{"formula": "tetragonal Pb₂MnO₄", "sg": "P4̄2₁c", "xc": "optB86b-vdW", "spin magnetic moment of Mn [μB]": 2.33}
{"formula": "HoMnO3", "sg": "P63cm", "xc": "BLYP", "remark": "4f moments left out", "spin magnetic moment of Mn [μB]": 3.06, "experiment": "ordered moment 3.5 μB (hexagonal YMnO3 type, for Mn, neutron diffraction)"}
{"formula": "FeB-type MnB", "sg": "Pnma", "xc": "PBE", "spin magnetic moment of Mn [μB]": 1.81}
{"formula": "spinel manganese thiochromite", "xc": "revPBE", "spin magnetic moment of Mn [μB]": 4.02, "spin magnetic moment of Cr [μB]": 2.74, "experiment": "ordered moment 4.7 μB (powder, for Mn, 4.2 K, neutron diffraction), ordered moment 3 μB (powder, for Cr, 4.2 K, neutron diffraction)"}
{"formula": "scacchite (manganese(II) chloride)", "xc": "LAK", "spin magnetic moment of Mn [μB]": 4.50}
{"formula": "tetragonal Mn2Sb", "sg": "P4/nmm", "xc": "PBE", "spin magnetic moment of Mn [μB]": 3.36, "experiment": "ordered moment 3.87 μB (Cu2Sb type, for Mn, M(II) site)"}
{"formula": "monoclinic Sm₂Mn₃Sb₄S₁₂", "sg": "C2/m", "xc": "revTPSS", "remark": "4f moments left out", "spin magnetic moment of Mn [μB]": 4.09}
{"formula": "MnPS3", "sg": "C2/m", "xc": "BEEF-vdW", "spin magnetic moment of Mn [μB]": 4.31, "experiment": "ordered moment 4.43 μB (for Mn, by neutron diffraction)"}
{"formula": "galaxite (manganese aluminate)", "xc": "r²SCAN+U", "spin magnetic moment of Mn [μB]": 4.01, "experiment": "ordered moment 3.91 μB (cubic, for Mn, 4.2 K)"}
{"formula": "thortveitite-type manganese pyrophosphate", "xc": "BLYP", "spin magnetic moment of Mn [μB]": 4.16}
{"formula": "pyrophanite (manganese titanate)", "xc": "vdW-DF-cx", "spin magnetic moment of Mn [μB]": 3.86, "experiment": "ordered moment 4.55 μB (powder, for Mn, 4.2 K, neutron diffraction)"}
{"formula": "α-manganese arsenide", "sg": "P6₃/mmc", "xc": "r²SCANh", "spin magnetic moment of Mn [μB]": 4.12, "spin magnetic moment of As [μB]": 0.23, "experiment": "ordered moment 3.4 μB (NiAs type, for Mn), ordered moment 0.23 μB (NiAs type, for As, induced, antiparallel to Mn moment, neutron diffraction)"}